First-principles data

Calculations on a Mo_Ga center in zinc-blende GaAs (substituted fraction x = 1/16) with DFT-PBEsol yield a M_tot per cell of 1 Bohr magnetons and a largest atomic spin magnetic moment of 0.696 Bohr magnetons.

Calculations on a neutral V_Pt center (site 4 of 4) in NbPt9Zn2 (P4/mmm) (24-atom cell, μi = μi(pure element)) with mBEEF (remark: doubtful: it includes the strain energy of another functional's geometry) yield a ΔEf of 1.96 eV.

With r²SCAN+D3(BJ), we obtain for the (11-20) face of MgYCuP2 (P3m1) (film 4.0 angstroms in thickness) an ionization potential (IP) of 4.19 eV.

With DFT (r2SCAN), we obtain for the (11-20) face of 2H-GaP (film 5.7 angstroms in thickness) a surface energy of 0.87 J/m². In the lab, GaP (F-43m) shows a surface energy of 2.6 J/m² (single crystal, (100) face, indentation bend fracture).

Calculations on the (11-20) face of La2PtSe (P63/mmc) (film 6.2 angstroms in thickness) with DFT (r2SCAN) yield an electron affinity χ of 2.66 eV.

Calculations on a neutral Sn vacancy (site 4 of 4) in Sn4Ge11Si (P3m1) (48-atom cell, from the pure elements) with BEEF-vdW (remark: doubtful: it includes the strain energy of another functional's geometry) yield a ΔEf of -1.39 eV.

Calculations on Fe4Co3 (R-3m) with DFT-PBEsol yield a mean atomic volume of 11.0 Å³/atom.

With DFT (r2SCAN), we obtain for Sr2FeTaO6 (P21/c) (remark: not the ground state) a calculated energy gap of 1.17 eV. In experiments on Sr2FeTaO6 (alloy, Pnma), the band gap is 2.08 eV (nanostructure, diffuse reflectance).